DFT results

Experiment gives OsB2 (Pmmn) a bulk modulus of 365 GPa (X-ray diffraction under pressure). r2SCAN meta-GGA predicts that OsB2 (P63/mmc) has a bulk modulus of 338 GPa.

r2SCAN meta-GGA predicts that Cu$_{12}$Al$_{3}$Ge (P4/mmm, No. 123) has an electrons per atom (filled shells, Ge 4p) of 3.4 and a band centre from the Fermi level (filled shells, Ge 4p) of -4.25 eV.

r2SCAN meta-GGA predicts that Ag$_{4}$AuO$_{4}$ (I4/m, No. 87) has an electrons per atom (filled shells, Ag 4d) of 9.7, a band centre from the Fermi level (filled shells, Ag 4d) of -3.06 eV, an electrons per atom (filled shells, Au 5d) of 8.8, a band centre from the Fermi level (filled shells, Au 5d) of -5.16 eV, an electrons per atom (filled shells, O 2p) of 5.0 and a band centre from the Fermi level (filled shells, O 2p) of -3.67 eV.

r2SCAN meta-GGA gives Ba2InOsO6 (Fm-3m) a field gradient Vzz (Ba) of 0.148 ×10²¹ V/m², a field gradient's asymmetry (Ba) of 0.00, a quadrupole coupling size (Ba) of 0.845 MHz, a highest NQR line (Ba) of 0.423 MHz, a field gradient Vzz (In) of -0.012 ×10²¹ V/m² and a field gradient's asymmetry (In) of 0.00.

r2SCAN meta-GGA predicts that TlGeRuO$_{6}$ (P312, No. 149) has a mean electron mass of 2.60 m_e.

HSE06 hybrid DFT predicts that Cu$_{3}$PO$_{4}$ (cuprous phosphate) (P$\bar{4}$3m, No. 215) has a calculated least direct gap of 1.99 eV, a calculated band gap with spin-orbit coupling of 1.15 eV and a calculated least direct gap with spin-orbit coupling of 1.93 eV.

r2SCAN meta-GGA gives VCr2Ru (F-43m) a calculated band gap of 0.00 eV.

r2SCAN+U predicts that SrPaMo$_{2}$O$_{8}$ (I$\bar{4}$, No. 82) has an electrons per atom (filled shells, Pa 6d) of 1.5, a band centre from the valence band top (filled shells, Pa 6d) of -5.53 eV, an electrons per atom (filled shells, Pa 5f) of 1.4, a band centre from the valence band top (filled shells, Pa 5f) of -3.67 eV, an electrons per atom (filled shells, Mo 4d) of 3.6 and a band centre from the valence band top (filled shells, Mo 4d) of -4.91 eV.

r2SCAN meta-GGA predicts that Zr$_{2}$MoRu (P4/mmm, No. 123) has a states at the Fermi level of 0.78 per eV per atom.

HSE06 hybrid DFT gives Na$_{3}$Ir$_{2}$O$_{6}$ (R$\bar{3}$, No. 148) a sizes of the largest moments within atomic spheres (Ir) of 0.66 μB and a sizes of the largest moments within atomic spheres (O) of 0.19 μB.

r2SCAN meta-GGA predicts that InGa$_{2}$Sn$_{2}$ (P4/mbm, No. 127) has an interband ε2 (3 eV) of 7.8 and an interband ε2 (5 eV) of 1.7.

r2SCAN+U predicts that Sr2Ni(BO3)2 (C2/m) has a net moment of 0.00 μB/atom.